Simulation summary

HSE06+BSE gives B₂LuO₆Sc (#148) (remark: doubtful) an Eb (lowest direct exciton) of 1.171 eV, an energy of the first bright exciton of 5.418 eV and a refractive index at 589 nm including excitonic effects of 1.866.
PET-OMat-S (machine-learned potential) gives ordered InGaBiAs₀.₅Sb₀.₅ (#5) a polycrystalline shear modulus in the Voigt-Reuss-Hill approximation of 20.47 GPa, a Hill-averaged Young's modulus of 51.93 GPa, an isotropic Poisson ratio (VRH) of 0.268, an aggregate compressional wave velocity VP of 3.240 km/s, a polycrystalline transverse sound velocity of 1.824 km/s and a Debye temperature from elastic wave velocities of 188.0 K.
r²SCAN+rVV10 predicts that CS₂ (#60) (at 6 GPa) has an average electron effective mass of 0.77 m_0.
r2SCAN predicts that InSSc₃Te₅ (#8) has a calculated direct band gap of 0.862 eV.
LDA predicts that Al₂Ir₃Mn (#164) (udud magnetic order) has a net magnetization of 0.00 Bohr magnetons per atom.
PBEsol predicts that AgF₆TlV (#216) ((111) biaxial strain, ε = -3%) has a volume per atom of 16.7 A^3/atom.
HSE06 gives B₆CaO₁₂Sr₂ (#148) a calculated direct band gap of 7.199 eV and a median optical transition energy E_med of 13.99 eV.
PBEsol+U predicts that MnTcF6 (Fm-3m) (spins ferromagnetic) has a volume per atom of 16.4 A^3/atom.
PBEsol gives SrTaNO2 (Pmc21) (+2% uniaxial strain along [010], other dimensions held) an onset of the high-absorption region (α ≥ 10/μm) of 2.664 eV, a reflectance at 589 nm of 23.12 %, a RI at 589 nm of 2.817, a k (589 nm) of 0.293, a RI at 193 nm of 1.682 and a k (193 nm) of 1.121.
PBEsol gives Fe₅Mn₂Pt (#99) an a of 2.823 Å, a c-axis lattice parameter of 11.71 Å, a density ρ of 10.39 g/cc and an average nearest-neighbour interatomic distance of 2.447 Å.
PBEsol predicts that Hf₃Ir₄Si₄ (#71) has a volume per atom of 15.4 A^3/atom.
LAK gives Fe₃NiPtTi (#38) (remark: doubtful) a net magnetization of 1.24 Bohr magnetons per atom.
r2SCAN gives Si₈TaW₃ (#12) (shear strain of +3.6% between the [001] and [010] directions) a D(E) averaged from about 0.4 eV below to about 0.4 eV above EF of 0.197 states/eV per atom, a strain energy of 10.74 meV per atom and a shear stress of 6.944 GPa.
r2SCAN predicts that Sr2NiReO6 (Fm-3m) has a density ρ of 7.016 g/cc, an average nearest-neighbour interatomic distance of 2.103 Å, an a of 7.876 Å and an average nearest-neighbor distance at the 6-coordinate Ni site of 2.017 Å.
r2SCAN gives WPd2Cu (Fmmm) a D(E) averaged from about 0.4 eV below to about 0.4 eV above EF of 0.711 states/eV per atom.
PBEsol+DMFT predicts that MnO₄Zr (#14) (at 3 GPa) has a calculated band gap of 1.93 eV.
HSE03 gives LaZnAl2Ge (I4mm) a calculated band gap of 0.00 eV.
HSE06 predicts that Cl₆NbRb (#12) (remark: doubtful) has an average electron effective mass of 2.19 m_0.
mBJ predicts that Cu₂SSiTe₃Zn (#7) has an average electron effective mass of 0.22 m_0.
MACE-MPA-0 (machine-learned potential) gives CrIr₆Ru₂ (#12) a volume per atom of 14.1 A^3/atom.
MACE-MPA-0 (machine-learned potential) gives AgO₃RbSn₂ (#166) (remark: without LO-TO splitting) a maximum zone-center phonon frequency (no LO-TO splitting) of 605 cm-1.
TASK predicts that Al₄Co₃Fe (#123) has a net magnetization of 0.11 Bohr magnetons per atom.
PBEsol predicts that La₄PPdS₂ (#10) has a D(E) averaged from about 0.2 eV below to about 0.2 eV above EF of 0.556 states/eV per atom.
LDA gives C₆H₂Cl₂N₂O (#19) (same cell size and shape as C₆H₂Br₂N₂O) (remark: doubtful) a harmonic mean of the directional hole effective masses of 7.773 m_0.
MACE-MPA-0+D3(BJ) (machine-learned potential) gives C₅H₅NO₃S (#14) (at 1.5 GPa) a volume per atom of 9.5 A^3/atom. In the lab, C5H5NO3S (P21/c) at ambient pressure shows a volume of 10.26 Å³/atom (298 K, diffraction).
HSE06 gives B2 RhGa (Pm-3m) a calculated band gap of 0.00 eV.
PBEsol predicts that MgMn₃SSe₃ (#156) has a compression modulus of 53 GPa.
TM predicts that O₅Ta₂ (#12) (at 6 GPa) has a volume per atom of 13.2 A^3/atom. Experimentally, O5Ta2 (Pmmm) at ambient pressure has a volume of 12.73 Å³/atom (diffraction).
r2SCAN gives Cd5S4Se (R3m) a volume per atom of 26.1 A^3/atom.
PBEsol gives GaNiSc₂ (#123) (remark: doubtful: differences from other cells or methods may come from unequal k-meshes, smearings or other settings) a compression modulus of 100 GPa.
r2SCAN predicts that CuIn₂ (#164) has a D(E) averaged from about 0.2 eV below to about 0.2 eV above EF of 0.358 states/eV per atom.
DD-r²SCANH gives AsCsNaRb (#186) (at 1 GPa) a calculated band gap of 1.32 eV.